{"compound": "Cr2ICl2Br3", "system": "sheet", "method": "r2SCAN", "remark": "doubtful", "ionization energy [eV]": 6.8}
{"compound": "Ga2Al2Bi3As", "space_group": "Fmm2", "method": "PET-OMat-S (machine-learned potential)", "formation energy [eV/atom]": 0.0}
{"compound": "Ga4PAsSb2", "space_group": "P3m1", "system": "neutral point defect As_Sb (site 2 of 2), periodic cell with 32 atoms", "method": "PBE", "calculated gap between filled and empty levels [eV]": 0.000}
{"compound": "2H-gallium(III) arsenide", "method": "PW91", "volume [Å³/atom]": 24, "expt.": "GaAs (F-43m): volume 22.59 Å³/atom (diffraction)"}
{"compound": "TiWAl6", "space_group": "C2/m", "system": "point defect Ge_Al (next to 8 Al, 1 Ti and 3 W), 1/18 substitution", "method": "PBE", "lattice constant a [Å]": 9.270, "lattice constant b [Å]": 3.823, "lattice constant c [Å]": 7.663, "mean distance from the doped site to its 12 nearest neighbours [Å]": 2.815, "change in volume per atom [%]": 0.097}
{"compound": "Mg2PbO4", "space_group": "Fd-3m", "method": "LDA", "hole mass (harmonic mean over directions) [m_e]": 1.610, "shear modulus (Hill average) [GPa]": 66.40, "Young's modulus (Hill average) [GPa]": 172.9, "elastic constant C11 [GPa]": 194.7, "elastic constant C12 [GPa]": 120.9, "elastic constant C44 [GPa]": 98.41}
{"compound": "Td-tungsten telluride", "system": "sheet, 2-layer", "method": "rev-vdW-DF2", "density of states within about 0.2 eV of the Fermi level [states/eV per atom]": 0.182}
{"compound": "Mo3NbS4Se4", "space_group": "P3m1", "method": "PBE+D3(BJ)", "lattice constant a [Å]": 3.251, "lattice constant c [Å]": 24.57}